PBE predicts that Ag3NbSe4 (P-42m) has a theoretical band-gap energy of 0.73 eV.
GW (G0W0@PBE) predicts that In2AlP3 (I-4m2, #119) has a theoretical band-gap energy of 1.79 eV.
GW (G0W0@PBE) predicts that Mg3SeTe2 (P3m1) (-1% biaxial strain in the (0001) plane) has a theoretical band-gap energy of 3.06 eV.
GW (G0W0@PBEsol) predicts that LaScO3 (P3m1) has a theoretical band-gap energy of 5.45 eV. As measured, LaScO3 (Pnma) has a band gap of 6.0 eV (onset of optical conductivity).
PBE+D3(BJ)+SOC predicts that CdHgBr2I2 (Pmm2) has a theoretical band-gap energy of 1.32 eV.
PBEsol predicts that a nanosheet of HfPtSSe3 (biaxial strain ε∥ = +2%) has a theoretical band-gap energy of 0.71 eV.
PBEsol predicts that Ta2CrN3 (P-62m, #189) (pressure: 3 GPa) has a theoretical band-gap energy of 0.00 eV.
LAK gives YGa3 (Pm-3m) (on the lattice of ScGa3) a theoretical band-gap energy of 0.00 eV.